| Formula | Symmetry | Case | Theory | Theoretical E_gap [eV] | lab value |
|---|---|---|---|---|---|
| elpasolite InNaK2F6 | - | - | LDA+SOC | 5.56 | - |
| B19 AuTi | - | (001)-plane biaxial strain: +1.5%, cell clamped out of plane | r²SCAN+rVV10 | 0.00 | - |
| MnY2Zn3 | P4/mmm, no. 123 | - | HSE06 | 0.00 | - |
| AlPO2S2 | P1, no. 1 | - | LDA | 3.21 | - |
| HgBaRbSb | F-43m, no. 216 | with the lattice vectors of KBaHgSb | HSE06 | 1.20 | - |
| hexagonal zirconium monoxide | - | strained +1.8% in shear between [0001] and [1-100] | r²SCAN+rVV10 | 0.00 | - |
| gallium phosphate (GaPO4) | I-4, no. 82 | +1.5% uniaxial deformation along [110] | DSH | 9.87 | unstrained GaPO4 (P3121): band gap 7.1 eV |
| HfRb2IBr5 | I4mm, no. 107 | strained +1.5% in shear between [110] and [001] | HSE06 | 3.79 | - |
| ordered W0.5Mo0.5 | Cmmm, no. 65 | - | r²SCAN | 0.00 | - |
| InHfSc2C | P4/mmm, no. 123 | - | LDA (VWN) | 0.00 | - |
| ordered Hf0.5Zr0.5S2 | C2/m, no. 12 | - | HSE12s | 1.62 | - |
| B7P2N3Sb2 | R3m, no. 160 | - | GAM | 0.00 | - |
| ZnPtBaGe2 | I-4m2, no. 119 | - | PBEsol | 0.00 | - |
| Ga7Ag | Fm-3m, no. 225 | - | HSE12 | 0.00 | - |
| AgAu2Cu2 | C2/c, no. 15 | -0.75% equibiaxial strain in (001) | r²SCAN+SOC | 0.00 | - |
| AuNCO | Cmcm | on the lattice of AgNCO | TPSSh | 1.50 | - |
| CuNaC2 | P4/mmm, no. 123 | - | HISS+SOC | 2.54 | - |
| CoFe7 | R-3m, no. 166 | - | PBEsol+SOC | 0.00 | - |
| Ga2CuAgO4 | P-6m2, no. 187 | - | RS-DDH | 1.93 | - |
| Y4Ca2SO7 | R3m, no. 160 | with the lattice vectors of Ca2In4SO7 | HSE06 | 4.65 | - |
| Y2LaCs3S6 | Cm, no. 8 | with the lattice vectors of Cs3LaSc2S6 | HSE06 | 3.18 | - |
| Ti5W3 | P4/mmm | - | HSE12 | 0.00 | - |
| sodium yttrium fluoride (NaYF4) | P4/mmm, no. 123 | - | CAM-B3LYP | 12.36 | - |
| Al4AsS3 | I4/mmm, no. 139 | - | HISS | 0.00 | - |